Calculated properties

Calculations on orthorhombic strontium zirconate (space group #62) (under biaxial strain of +1% in the (100) plane) with rigid-ion Morse (force field) yield an atomic volume of 14 Å^3/atom. As measured, unstrained SrZrO3 (Pnma) has a volume of 13.79 Å³/atom (diffraction).
Calculations on orthorhombic C$_2$Cl$_4$N$_3$As (space group #63) with HSE06+BSE yield an exciton binding energy (lowest direct state) of 1.528 eV, a lowest optically allowed excitonic transition energy of 3.015 eV and a n(589 nm) with excitonic effects of 1.968.